Simulation summary

At the GGA-PBEsol level, SnGe3O8 [#71] (-0.8% axial strain in the [010] direction) shows a lattice constant a of 5.968 Å, a lattice constant b of 6.294 Å, a lattice constant c of 6.437 Å, a density of 6.382 g/cm³, a mean distance to the nearest neighbour of 1.905 Å and a shortest distance from O to its first shell of neighbours of 1.876 Å.
According to GGA-PBE, PdNiSi2 [Pmc21] (-2% biaxial strain in the (100) plane) has a lattice constant a of 3.484 Å, a lattice constant b of 5.812 Å, a lattice constant c of 5.302 Å, a density of 6.845 g/cm³, a mean distance to the nearest neighbour of 2.335 Å and a shortest distance from Pd to its first shell of neighbours of 2.400 Å.
According to r2SCAN meta-GGA, YAlGa2N4 [#82] (+0.8% axial strain in the [001] direction) has a lattice constant a of 4.678 Å, a lattice constant c of 9.245 Å, a density of 5.112 g/cm³, a mean distance to the nearest neighbour of 1.970 Å, a shortest distance from N to its first shell of neighbours of 1.916 Å and a longest distance from N to its first shell of neighbours of 2.217 Å.
According to GGA-PBE, HfZrMo2N4 [#187] (biaxially strained by +2% in the (0001) plane) has a lattice constant a of 3.024 Å, a lattice constant c of 23.16 Å, a density of 9.377 g/cm³, a mean distance to the nearest neighbour of 2.230 Å, a shortest distance from Hf to its first shell of neighbours of 2.325 Å and a longest distance from Hf to its first shell of neighbours of 2.327 Å.
At the r2SCAN meta-GGA level, Sn4ZnSe5 [I4/mmm] (at 3 GPa) shows a lattice constant a of 4.151 Å, a lattice constant c of 28.86 Å, a density of 6.245 g/cm³, a mean distance to the nearest neighbour of 2.690 Å, a shortest distance from Se to its first shell of neighbours of 2.498 Å and a longest distance from Se to its first shell of neighbours of 3.132 Å.
At the r2SCAN meta-GGA level, Zr2TiNbC2Si2 [#25] shows a lattice constant a of 3.127 Å, a lattice constant b of 5.969 Å, a lattice constant c of 6.602 Å, a density of 5.435 g/cm³, a mean distance to the nearest neighbour of 2.297 Å and a shortest distance from C to its first shell of neighbours of 2.146 Å.
According to GGA-PBE, IrPtGeSi [#6] has a lattice constant a of 5.527 Å, a lattice constant b of 3.634 Å, a lattice constant c of 6.221 Å, a density of 12.97 g/cm³, a mean distance to the nearest neighbour of 2.444 Å and a β of the conventional cell of 90.15 °.
At the GGA-PBE level, Al4HfZrC5 [#160] shows a lattice constant a of 3.342 Å, a lattice constant c of 41.07 Å, a density of 5.489 g/cm³, a mean distance to the nearest neighbour of 2.092 Å, a shortest distance from C to its first shell of neighbours of 1.949 Å and a longest distance from C to its first shell of neighbours of 2.383 Å.
At the GGA-PBE level, Ta3NbRu4 [#139] shows a lattice constant a of 4.332 Å, a lattice constant c of 13.68 Å, a density of 13.45 g/cm³, a mean distance to the nearest neighbour of 2.726 Å, a shortest distance from Ru to its first shell of neighbours of 2.693 Å and a longest distance from Ru to its first shell of neighbours of 3.209 Å.
In the lab, unstrained TiO2 (rutile, P42/mnm) shows a = 4.592, c = 2.959 Å and a density of 4.25 g/cm³ (from X-ray cell). At the r2SCAN meta-GGA level, rutile titanium dioxide (biaxially strained by +0.5% in the (001) plane) shows a lattice constant a of 4.620 Å, a lattice constant c of 2.944 Å, a density of 4.221 g/cm³, a mean distance to the nearest neighbour of 1.948 Å, a shortest distance from O to its first shell of neighbours of 1.948 Å and a longest distance from O to its first shell of neighbours of 1.992 Å.
At the GGA-PBE level, TiNb3Al2C2 [#164] shows a lattice constant a of 3.095 Å, a lattice constant c of 27.86 Å, a density of 5.816 g/cm³, a mean distance to the nearest neighbour of 2.339 Å, a shortest distance from Ti to its first shell of neighbours of 2.117 Å and a longest distance from Ti to its first shell of neighbours of 2.117 Å.
At the GGA-PBE level, Pd3Ni5Si8 [#8] (+1.5% axial strain in the [001] direction) shows a lattice constant a of 10.84 Å, a lattice constant b of 6.691 Å, a lattice constant c of 8.046 Å, a density of 6.487 g/cm³, a mean distance to the nearest neighbour of 2.339 Å and a shortest distance from Si to its first shell of neighbours of 2.260 Å.
At the GGA-PBE level, NiPt [#3] shows a lattice constant a of 4.581 Å, a lattice constant b of 5.375 Å, a lattice constant c of 4.630 Å, a density of 15.62 g/cm³, a mean distance to the nearest neighbour of 2.623 Å and a β of the conventional cell of 108.8 °.
According to GGA-PBE, Cr7MoN8 [#8] (biaxially strained by -0.75% in the (001) plane) (remark: doubtful) has a lattice constant a of 9.430 Å, a lattice constant b of 5.446 Å, a lattice constant c of 5.206 Å, a density of 7.105 g/cm³ and a strain normal to the (001) plane of 0.484 %.
Experimentally, Li2CaSiO4 (I-42m) at ambient pressure has a = 5.047, c = 6.486 Å (diffraction). According to GGA-PBEsol, lithium calcium silicate (Li2CaSiO4) [#121] (at 7.5 gigapascals) has a lattice constant a of 4.959 Å, a lattice constant c of 6.176 Å, a density of 3.193 g/cm³, a mean distance to the nearest neighbour of 1.791 Å, a shortest distance from O to its first shell of neighbours of 1.637 Å and a longest distance from O to its first shell of neighbours of 1.637 Å.
According to PBE+U, Rb2YV5O15 [Cmmm] has a lattice constant a of 9.899 Å, a lattice constant b of 14.81 Å and a lattice constant c of 3.787 Å.